{"formula": "CaGaLi", "sg": "Pnma", "xc": "r2SCAN", "calculated band gap [eV]": 0.00}
{"formula": "Rb4RaSrAg2", "sg": "R3m", "xc": "linear response in PBEsol", "electron-phonon interaction constant λ": 0.15}
{"formula": "Lu2SnTe4", "sg": "Fd-3m", "xc": "r2SCAN+rVV10", "remark": "without LO-TO splitting", "ω_max(Γ) [cm⁻¹]": 156}
{"formula": "CeIr", "sg": "Cmcm", "xc": "PBEsol", "log₁₀(TK/K)": 4.0, "Ce 4f⁰ weight in the Kondo model [%]": 42, "4f hybridization strength averaged over the 3 eV below the Fermi level [meV]": 329}
{"formula": "GaLaN2", "sg": "I-42d", "xc": "r2SCAN+rVV10", "calculated band gap [eV]": 2.24}
{"formula": "BaPt2", "sg": "P4332", "xc": "PBE", "D_calc [g/cc]": 10.58, "energy relative to the most stable decomposition products [meV/atom]": 239, "atomisation energy per atom [eV/atom]": 4.85, "DOS(EF) [per eV per atom]": 1.00}
{"formula": "Ac7Cs4Na3O14", "sg": "R3m", "xc": "r2SCAN", "net magnetization [μB/atom]": 0.00}
{"formula": "YSnSbO6", "sg": "P312", "xc": "a learned potential, on a structure that the potential relaxed and DFT didn't", "MLIP-relaxed volume (no DFT relaxation) [Å^3/atom]": 12.84, "MLIP formation energy (MLIP-relaxed structure, no DFT relaxation) [eV/atom]": -2.474, "MLIP energy above competing phases (MLIP-relaxed structure, no DFT relaxation) [meV/atom]": 23}
{"formula": "BaBr4In2", "sg": "I-42d", "xc": "r2SCAN+rVV10", "D_calc [g/cc]": 4.91, "energy relative to the most stable decomposition products [meV/atom]": 43, "atomisation energy per atom [eV/atom]": 3.40}
{"formula": "ordered Hf0.5Ti0.5O2", "sg": "Cmm2", "xc": "HSE06", "calculated minimum vertical gap between the valence and conduction bands [eV]": 4.47}
{"formula": "CdNb2Ti", "sg": "P4mm", "xc": "r2SCAN+rVV10", "D_calc [g/cc]": 7.92, "atomisation energy per atom [eV/atom]": 4.92, "DOS(EF) [per eV per atom]": 0.752}
{"formula": "CoH5Rb2", "sg": "Cmcm", "xc": "HSE06", "calculated band gap [eV]": 3.40}
{"formula": "ErCd2In", "sg": "Cmcm", "xc": "r2SCAN", "volume [Å^3/atom]": 23.1}
{"formula": "CGaLu", "sg": "Cmcm", "xc": "r2SCAN+rVV10", "net magnetization [μB/atom]": 0.00}
{"formula": "InLiMgNi", "sg": "F-43m", "xc": "r2SCAN", "electrical resistivity of a square nanowire 8 nm wide at 300 K (r2SCAN) [μΩ-cm]": 16.5}
{"formula": "PbZn19Sn2S19", "sg": "P3m1", "xc": "r2SCAN", "net magnetization [μB/atom]": 0.00}
{"formula": "TlNbO3", "sg": "R-3", "xc": "r2SCAN+U+rVV10", "volume [Å^3/atom]": 17.0}
{"formula": "ordered MgSe0.5S0.5", "sg": "P-4m2", "xc": "r2SCAN", "total (electronic + ionic) dielectric constant": 6.5}
{"formula": "As2Nb3Se5", "sg": "I4mm", "xc": "HSE06", "volume [Å^3/atom]": 18.8}
{"formula": "δ-Pd2Al3", "sg": "P-3m1", "xc": "phonons alone in PBEsol, at 300 K", "electron MFP at 300 K [nm]": 24.3}
{"formula": "C11b CuZr2", "xc": "PBE", "formation energy per atom [eV/atom]": -0.15, "experiment": "formation enthalpy = -32.85 kJ/mol (high-temperature calorimetry)"}
{"formula": "SrHg2O2", "sg": "C2/m", "xc": "G0W0@r2SCAN (with r2SCAN's spin-orbit coupling added)", "calculated smallest direct gap from G0W0 with spin-orbit coupling [eV]": 3.35, "calculated minimum direct gap minus fundamental gap from G0W0 with spin-orbit coupling [eV]": 0.36}
{"formula": "AlReSi", "sg": "Cmcm", "xc": "r2SCAN, averaged at 300 K", "average hole effective mass [m0]": 0.31}
{"formula": "B6ThZr2", "sg": "P6/mmm", "xc": "r2SCAN", "D_calc [g/cc]": 7.82, "energy relative to the most stable decomposition products [meV/atom]": 24, "atomisation energy per atom [eV/atom]": 6.90, "DOS(EF) [per eV per atom]": 0.10}